Simulation summary

Task: estimate the r²SCAN+rVV10 result for Rb4MgF6 (R-3c).
Answer: volume 18.3 Å³/atom

Task: estimate the hybrid DFT (HSE06) result for Cu2SiSe3 (Cc).
Answer: volume 21.1 Å³/atom

Task: estimate the HSE06+D3 result for AlAgSeS (Cc, #9).
Answer: volume 22.0 Å³/atom

Q: What does r²SCAN+rVV10 give for CoPSe (Pbca, #61)?
A: The volume is 14.6 Å³/atom.

Task: estimate the DFT (r2SCAN) result for Zr5CSb3 (P63/mcm).
Answer: volume 20.0 Å³/atom

Task: estimate the DFT (r2SCAN) result for Pb₄PtLi (I4/mcm, #140).
Answer: volume 24.9 Å³/atom

Task: estimate the r²SCAN+rVV10 result for Bi₂Sn₂Cs (I4/mmm, #139).
Answer: volume 38.8 Å³/atom

Q: What does r²SCAN+rVV10 give for Ti₈Li₅O₁₆ (P1, #1)?
A: The volume is 9.5 Å³/atom.

Task: estimate the DFT (r2SCAN) result for MgAg₂GeS₄ (I4̄, #82).
Answer: volume 22.3 Å³/atom

Task: estimate the DFT (r2SCAN) result for HgZnSeS (R3m).
Answer: volume 24.2 Å³/atom

Task: estimate the DFT (r2SCAN) result for rock-salt ScSe.
Answer: volume 20.4 Å³/atom
In experiments on it, the volume is 20.09 Å³/atom (diffraction).

Task: estimate the DFT (r2SCAN) result for MgTiIn2 (P4/mmm).
Answer: volume 20.2 Å³/atom

Task: estimate the DFT (r2SCAN) result for AlAg₂Sc (Fm3̄m, #225).
Answer: volume 17.6 Å³/atom
In experiments on it, the volume is 17.68 Å³/atom (diffraction).

Task: estimate the hybrid DFT (HSE06) result for Au₂SrO₄ (I4₁/a, #88).
Answer: volume 14.0 Å³/atom
In the lab, it shows a volume of 13.88 Å³/atom (diffraction).

Task: estimate the hybrid DFT (HSE06) result for Ca4TiSn3Si4O20 (P-1).
Answer: volume 12.1 Å³/atom

Task: estimate the DFT (r2SCAN) result for Cu₃La₃Sb₄ (I4̄3d, #220).
Answer: volume 24.2 Å³/atom